First-principles data

Within GLLB-SC, CdZnSSe (space group P3m1, #156) is found to have a calculated energy band gap of 2.1 eV. In the lab, Cd0.5Zn0.5S0.5Se0.5 (wurtzite, P63mc) shows a band gap of 2.43 eV (film, 300 K, optical transmission).
Within PBEsol, a slab cut parallel to the (10$\bar{1}$0) plane of manganese antimonide (ca. 10 Å thick) is found to have a net spin moment of 1.5 μ_B/atom.
A Ca$_{\mathrm{K}}$ center (11-fold site) in potassium arsenide (space group P6$_{3}$/mmc, #194) (5.56% Ca doping) was studied in LDA (remark: doubtful), where its total magnetization of the cell equals 0.000 Bohr magnetons and its largest local spin magnetic moment μ$_{spin}$ equals 0.000 Bohr magnetons.
Within HSE06@PBE, a (111)-oriented surface of cesium tellurium iodide (space group Fm$\bar{3}$m, #225) (film 20.1 angstroms in thickness) is found to have a calculated minimum vertical band gap of 1.947 eV.
YSc$_{5}$N$_{6}$ (space group P2/m, #10) was studied in PBE, where its calculated energy band gap equals 0.0 eV.
Within PBE, WMo$_{2}$Si$_{6}$ (space group C222, #21) is found to have a cell length a of 4.620 Å, a unit cell dimension b of 7.996 Å, a c lattice constant of 6.625 Å, a crystallographic density D$_{x}$ of 7.385 g/cm3, a mean nearest-neighbour distance of 2.571 Å and a closest atom–atom distance of 2.561 Å.
Within PBE+D3, a (100)-oriented surface of rutile-type silica (film 8.5 angstroms in thickness) (remark: doubtful: it includes the strain energy of another functional's geometry) is found to have a surface energy σ of 1.3 J m⁻². In the lab, SiO2 (amorphous, fused silica) shows a mean surface energy of 0.3 J/m² (approximate, solid-vapour).
Within r²SCAN+rVV10, LiOsO3 (space group R-3c) is found to have a mean atomic volume of 10 Å^3/atom.
Within r2SCAN, a Hf$_{\mathrm{Na}}$ center in BaNaP$_{6}$ (space group Cm, #8) (1/4 substitution) (remark: doubtful: it includes the strain energy of another functional's geometry) is found to have a substitution energy E$_{sub}$ of -0.3 eV.
A Ga$_{\mathrm{P}}^{0}$ center in Ga$_{5}$P$_{2}$As$_{3}$ (space group Cm, #8) (30-atom cell, μ$_{i}$ = μ$_{i}$(pure element)) was studied in LDA (remark: doubtful: it includes the strain energy of another functional's geometry), where its formation energy equals 2.1 eV.
Within HSE06@PBE, a free-standing 2D crystal of 2H-tungsten ditelluride (number of layers: 1) is found to have a calculated energy band gap of 1.5 eV. When WTe2 (1T' monolayer, Pmn21) is measured, the band gap is 0.06 eV (monolayer, film, ARPES).
Within LDA, a free-standing 2D crystal of arsenic trisulfide (space group P$\bar{1}$, #2) (2-layer) is found to have a calculated minimum vertical band gap of 1.876 eV. As measured, bulk As2S3 (phase not stated) has a smallest direct gap of 2.9 eV (single crystal, 10 K, strong direct-transition edge, optical absorption).